Computed values

compound	symmetry	case	expt.	theory	result
InScSe2	No. 166	-	-	DFT-HSE06	calculated least direct gap 1.45 eV
Cd4CsAs3	No. 123	-	-	DFT-HSE06	calculated least direct gap 0.84 eV
Sb3AsO6	No. 2	-	-	DFT-HSE06	calculated least direct gap 4.27 eV; calculated band gap with spin-orbit coupling 4.21 eV
Cs2ThO3 (cesium thorate)	No. 36	-	-	DFT-HSE06	calculated least direct gap 4.11 eV; calculated band gap with spin-orbit coupling 3.88 eV
cubic copper(I) telluride	-	-	-	r2SCAN+rVV10	calculated least direct gap 0.28 eV
Na3Li2AlSi2O8	Cmce	-	-	DFT-HSE06	calculated least direct gap 5.97 eV
ZrYTlS6	No. 12	-	-	DFT-HSE06	calculated least direct gap 2.06 eV
VAgCl6	No. 84	-	-	DFT-HSE06	calculated least direct gap 1.23 eV
wolframite-type MgWO4	P2/c	-	band gap = 4.06 eV (wolframite, monoclinic), density = 6.89 g/cm³	DFT-HSE06	calculated least direct gap 5.04 eV; density 6.89 g/cm³
CsCaZnCl5	C2/c	-	-	DFT-HSE06	calculated least direct gap 6.22 eV
AgNaK2F6	No. 225	-	-	DFT-HSE06	calculated least direct gap 2.93 eV; density 3.42 g/cm³
Sn2Zr5Te2S10	No. 6	no spin	-	r2SCAN+rVV10	calculated least direct gap 0.70 eV
NiK2I6	No. 128	-	-	DFT-HSE06	calculated least direct gap 0.64 eV
Na2CdGeO4	Pmn21	-	-	DFT-HSE06	calculated least direct gap 3.76 eV
AgRbO2	No. 47	-	-	DFT-r2SCAN	calculated least direct gap 1.46 eV
TaTe2Br6	No. 2	-	-	DFT-HSE06	calculated least direct gap 1.43 eV